At the r2SCAN level, In8P5As3 in Cm shows an energy of formation of -0.4 eV/atom. According to r2SCAN+SOC, the (110) surface of LaYInGa in F-43m (5.3 Å film) has a density of states within about 0.2 eV of the Fermi level of 1.052 states/eV per atom. At the HSE06 level, the neutral Mo_i defect in Ra2MgMoO6 in Fm-3m (30-atom cell) shows a calculated widest gap near the Fermi level of 1.667 eV and a calculated gap between filled and empty levels of 0.036 eV. At the HSE06 level, a (110)-oriented CdHg2Se2Te surface in Cmc21 (13.2 Å film) shows a calculated band gap of 1.3 eV. According to PBEsol, the Br_B defect in FeB-type TiB (1 in 16) has a substitution energy of 3.2 eV. At the HSE06 level, InSb-IV in Cmcm (remark: doubtful) shows a density of states within about 0.4 eV of the Fermi level of 0.275 states/eV per atom. At the HSE06 level, a neutral Pt-on-Al antisite (5-fold site) in SrPtAl6 in P4/mmm (32-atom cell, from the pure elements) (remark: doubtful: it includes the strain energy of another functional's geometry) shows a defect formation energy of -2.4 eV. At the rev-vdW-DF2 level, a (100)-oriented InAl2As3 surface in Pmn21 (8.2 Å film) shows a calculated smallest direct gap of 1.486 eV. At the r2SCAN level, a neutral Cu vacancy in Ag2CuSiS4 in I-4 (32-atom cell, from the pure elements) shows a defect formation energy of 1.6 eV. According to r2SCAN+rVV10, Ti2NiPtAl10 in I4/mmm has an energy of formation of -0.5 eV/atom. At the DD-RSH-CAM level, Fe substituting for Si in SrTiSi2O7 in Cmcm (1 in 8) shows a calculated gap between filled and empty levels of 3.835 eV, a net spin moment of the cell of 4 μB and a largest spin moment on one atom of 3.905 μB. At the r2SCAN level, a vanadium-for-Hf substitution (next to 2 S and 4 Se) in a sheet of Hf2Zr3S7Se3 (1 in 4) shows an electron affinity of 5.9 eV. According to SevenNet-l3i5 (machine-learned potential), BaCu2Si in C2/m has a bulk modulus of 59 GPa. According to SevenNet-0 (machine-learned potential), Sr2RuRhSi2 in P-4m2 has an elastic constant C44 of 16.82 GPa and a Poisson's ratio (Hill average) of 0.254. At the PBEsol level, InSb3Se6 in P21/m shows a bulk modulus of 25 GPa. According to optB88-vdW, Sr2CuP2O8 in C2/m (remark: not the ground state) has a largest spin moment on one atom of 0.126 μB. At the r2SCAN level, a (11-20)-oriented TiNb2Ru3 surface in P-3m1 (6.6 Å film) shows a work function of 4.6 eV. At the r2SCAN level, chalcopyrite AgGaSe2 in I-42d shows an energy of formation of -0.5 eV/atom. Measurements on it find a formation enthalpy of -239.4 kJ/mol (298 K, EMF). At the optB88-vdW level, the neutral Au_Ni defect in Ni2AuAgSn4 in C2/m (32-atom cell) shows a density of states within about 0.4 eV of the Fermi level of 0.427 states/eV per atom. At the PET-MAD-S 1.6+D3(BJ) (machine-learned potential) level, a (10-10)-oriented Cs3ClBr2 surface in P-3m1 (13.0 Å film) shows a surface energy of 0.3 J/m2. At the HSE06 level, a neutral O interstitial in SnB2TiO6 in R-3 (40-atom cell, from the pure elements) (remark: doubtful: it includes the strain energy of another functional's geometry) shows a defect formation energy of -0.3 eV. At the PBEsol level, La4Fe4Si5Ge3 in Cm shows an energy of formation of -0.7 eV/atom. According to GFN1-xTB (tight binding), the neutral Ge_Si defect in GeSiC3 in Cm (50-atom cell) has a density of states within about 0.4 eV of the Fermi level of 0.072 states/eV per atom. According to mBEEF, Ca2TiIr3 in P63/mmc has a density of states within about 0.4 eV of the Fermi level of 0.675 states/eV per atom. According to HSE06, Nb4Co3IrPb4 in P-43m has a shear modulus (Hill average) of 67.00 GPa, a Young's modulus (Hill average) of 177.3 GPa, an energy of mixing from NbIrPb and NbCoPb in the F-43m structure of 15.14 meV/atom, a Poisson's ratio (Hill average) of 0.323, a longitudinal speed of sound in a polycrystal of 4.678 km/s and a transverse speed of sound in a polycrystal of 2.391 km/s. At the LDA level, 2H-WTe2 shows a calculated smallest direct gap of 0.957 eV. According to PBEsol, Fe3Ge in Pm-3m has a density of states within about 0.4 eV of the Fermi level of 0.923 states/eV per atom, a spin polarisation near the Fermi level of -51.02 % and a largest spin moment on one atom of 2.103 μB. In the lab, it shows an ordered moment of 2.2 μB (for Fe, by magnetisation measurements). At the AM05 level, the In_Ru defect in RuB2 in Pmmn (1 in 8) shows a density of states within about 0.4 eV of the Fermi level of 0.303 states/eV per atom. At the PBEsol level, BaCaSnP2 in Cmc21 shows an energy of formation of -0.9 eV/atom. At the HSE06 level, CaY2GaO in P4/mmm shows a density of states within about 0.4 eV of the Fermi level of 0.358 states/eV per atom, a shear modulus (Hill average) of 58.03 GPa, a Young's modulus (Hill average) of 139.8 GPa, an elastic constant C11 of 166.8 GPa, an elastic constant C12 of 44.96 GPa and an elastic constant C13 of 36.43 GPa. At the AM05 level, the (110) surface of Ba2ZnIn in Fm-3m (14.5 Å film) shows a calculated band gap of 0.0 eV. At the r2SCAN level, the neutral V_Ag defect in AgCuPS4 in I-4 (35-atom cell) shows a density of states within about 0.4 eV of the Fermi level of 0.592 states/eV per atom.